Computed values

crystal & symmetry & theory & remark & result & expt. \\
\hline
Ga$_{2}$TeSe$_{2}$ & I4$_{1}$md & HSE06 & - & theoretical smallest direct gap 2.66 eV & - \\
CsAuSnSe$_{3}$ & C2/m & HSE06 & - & theoretical smallest direct gap 1.93 eV; theoretical E$_{gap}$ with SO coupling 1.84 eV & - \\
Sr$_{5}$Mn$_{5}$O$_{13}$ & P4/m & HSE06 & - & theoretical smallest direct gap 1.99 eV & - \\
CaV$_{2}$O$_{6}$ & C2/m & HSE06 & - & theoretical smallest direct gap 4.65 eV; volumetric mass density 2.90 g/cm^3; ΔE vs. competing phases -32 meV per atom & - \\
BaIn2Te2S2 & Cccm & HSE06 & - & theoretical smallest direct gap 2.73 eV; theoretical E$_{gap}$ with SO coupling 2.39 eV & - \\
Be2SnSiP4 & I-4 & HSE06 & - & theoretical smallest direct gap 1.91 eV; theoretical E$_{gap}$ with SO coupling 1.60 eV & - \\
Lu$_{2}$W$_{3}$O$_{12}$ & Pbcn & HSE06 & - & theoretical smallest direct gap 6.29 eV; theoretical E$_{gap}$ with SO coupling 6.21 eV & - \\
Sr$_{2}$Fe$_{2}$O$_{5}$ & Pbam & HSE06 & - & theoretical smallest direct gap 3.79 eV & Sr2Fe2O5 (Ima2): band gap 2.0 eV (film, optical transmission edge) \\
ordered GaAs$_{0.25}$P$_{0.75}$ & P-43m & HSE06 & - & theoretical smallest direct gap 1.95 eV; volumetric mass density 4.42 g/cm^3; ΔE vs. competing phases 8 meV per atom & - \\
Gd$_{6}$WO$_{12}$ & R-3 & HSE06 & - & theoretical smallest direct gap 4.46 eV & - \\
PbTbCuSe$_{3}$ & Pnma & HSE06 & 4f levels left out & theoretical smallest direct gap 2.14 eV; theoretical E$_{gap}$ with SO coupling 1.77 eV & - \\
T2-MgAl2C2 & P-3m1 & HSE06 & - & theoretical smallest direct gap 3.84 eV; volumetric mass density 3.00 g/cm^3; ΔE vs. competing phases -13 meV per atom & - \\
SiNF & Pmn2$_{1}$ & HSE06 & - & theoretical smallest direct gap 6.86 eV & - \\
Cu2MgSiSe4 & Pmn21 & r2SCANh & - & theoretical smallest direct gap 2.06 eV; volumetric mass density 4.68 g/cm^3; ΔE vs. competing phases -8 meV per atom & density 4.676 g/cm³ (orthorhombic, single crystal, calculated from X-ray cell) \\
ordered MgTe$_{0.75}$Se$_{0.25}$ & Pmn2$_{1}$ & HSE06 & - & theoretical smallest direct gap 3.32 eV; theoretical E$_{gap}$ with SO coupling 3.07 eV & - \\
CaHfN$_{2}$ & R-3m & r2SCANh & - & theoretical smallest direct gap 2.30 eV; theoretical E$_{gap}$ with SO coupling 1.42 eV; volumetric mass density 7.89 g/cm^3; ΔE vs. competing phases -188 meV per atom & - \\
Ag$_{2}$In$_{2}$TeSe$_{3}$ & C2 & HSE06 & - & theoretical smallest direct gap 0.92 eV; theoretical E$_{gap}$ with SO coupling 0.81 eV & - \\
Fe$_{2}$WO$_{6}$ & P4$_{2}$/mnm & HSE06 & - & theoretical smallest direct gap 3.26 eV; volumetric mass density 6.79 g/cm^3; ΔE vs. competing phases 34 meV per atom & - \\
AgPS & Pnma & HSE06 & - & theoretical smallest direct gap 1.08 eV; theoretical E$_{gap}$ with SO coupling 0.86 eV & - \\
YCuW2O8 & No. 13 & HSE06 & - & theoretical smallest direct gap 2.62 eV; theoretical E$_{gap}$ with SO coupling 2.42 eV; volumetric mass density 7.21 g/cm^3; ΔE vs. competing phases 48 meV per atom & - \\
sulvanite Cu3NbTe4 & P-43m & HSE06 & - & theoretical smallest direct gap 2.04 eV; theoretical E$_{gap}$ with SO coupling 1.46 eV & - \\
KPO3 & Pnma & HSE06 & - & theoretical smallest direct gap 6.69 eV; volumetric mass density 2.35 g/cm^3; ΔE vs. competing phases 12 meV per atom & KPO3 (phase not stated): density 2.39 g/cm³ \\
CaFe2O4-type SrY$_{2}$O$_{4}$ & - & HSE06 & - & theoretical smallest direct gap 5.30 eV; theoretical E$_{gap}$ with SO coupling 5.30 eV & band gap 6.1 eV (vacuum-ultraviolet reflectance) \\
Sr$_{4}$PI$_{5}$ & C2/m & HSE06 & - & theoretical smallest direct gap 2.79 eV; theoretical E$_{gap}$ with SO coupling 2.74 eV & - \\
Tl$_{3}$YS$_{3}$ & P2$_{1}$/m & HSE06 & - & theoretical smallest direct gap 2.33 eV; theoretical E$_{gap}$ with SO coupling 1.77 eV; volumetric mass density 6.25 g/cm^3; ΔE vs. competing phases -18 meV per atom & - \\
MgHfBr$_{6}$ & P-31c & HSE06 & - & theoretical smallest direct gap 4.34 eV & - \\
CaAgSeF & P4/nmm & HSE06 & - & theoretical smallest direct gap 2.11 eV & - \\
Cu2Ga2Se3S & C2 & HSEsol & - & theoretical smallest direct gap 1.59 eV; volumetric mass density 5.41 g/cm^3 & CuGaS0.5Se1.5 (alloy, I-42d): band gap 1.87 eV (experimental value quoted from Samanta) \\
Ag$_{4}$SiO$_{4}$ & P4$_{2}$/n & HSE06 & - & theoretical smallest direct gap 2.38 eV; theoretical E$_{gap}$ with SO coupling 1.78 eV & - \\
ordered Mg$_{0.5}$Cd$_{0.5}$Te & P-4m2 & HSE06 & - & theoretical smallest direct gap 2.33 eV & - \\
CuCd$_{2}$GaTe$_{4}$ & I-4 & HSE06 & - & theoretical smallest direct gap 1.32 eV; theoretical E$_{gap}$ with SO coupling 1.06 eV & - \\
La$_{2}$ZnO$_{4}$ & Pnma & HSE06 & - & theoretical smallest direct gap 4.44 eV & - \\